Task: estimate the GW (G0W0 from PBE) result for wurtzite GaP.
Answer: calculated band gap 1.9 eV
In the lab, GaP (P63mc) shows a band gap of 2.19 eV (nanostructure, film, 10 K, photoluminescence excitation).

Q: What does DFT-PBE give for VMgAsP [P-6m2] (superlattice with 2/2 periodicity)?
A: The calculated band gap is 0.0 eV.

Q: What does GW (G0W0 from PBE) give for omeiite (OsAs2)?
A: The calculated band gap is 0.8 eV.
In experiments on OsAs2 (Pnnm), the optical gap is 0.9 eV (300 K, direct).

Task: estimate the GFN1-xTB (tight binding) result for ordered WS0.5Se1.5 [P-3m1].
Answer: calculated band gap 0.9 eV

Q: What does PW91 give for Ti2PBr [P-6m2]?
A: The calculated band gap is 0.0 eV.

Task: estimate the DFT-PBE result for PdCuAu [P2/m] (superlattice with 1/1 periodicity).
Answer: calculated band gap 0.0 eV

Q: What does RPBE give for WTiZrN3 [P3m1]?
A: The calculated band gap is 0.0 eV.

Q: What does DFT-r2SCAN give for Pd4SiGe3 [Pm]?
A: The calculated band gap is 0.0 eV.

Task: estimate the HSE06@PBE result for ordered Zn0.5Cd0.5CO3 [R-3] (superlattice with 1/1 periodicity).
Answer: calculated band gap 5.3 eV

Task: estimate the HSE06@PBE result for a 2D sheet of ordered GaSe0.5S0.5 (parallel bilayer, S-on-Ga stacking).
Answer: calculated band gap 2.5 eV

Task: estimate the revPBE result for ZrTiN [Pmn21].
Answer: calculated band gap 0.0 eV

Q: What does LDA+SOC give for a sheet of CdBr2?
A: The calculated band gap is 2.9 eV.

Task: estimate the SCAN result for silver subfluoride (Ag2F).
Answer: calculated band gap 0.0 eV
Experiment gives Ag2F (P-3m1) a band gap of 0 eV (hexagonal, a metal, no gap).

Task: estimate the DFT-PBE result for In6As4SbP [P3m1] (2 + 2 superlattice).
Answer: calculated band gap 0.0 eV

Task: estimate the DFT-PBEsol result for GaY2N3 [P-3m1].
Answer: calculated band gap 0.9 eV

Task: estimate the DFT-HSE06 result for LiGaSe2 [P-3m1].
Answer: calculated band gap 1.4 eV
Experiment gives LiGaSe2 (Pna21) a band gap of 3.34 eV (single crystal, 298 K).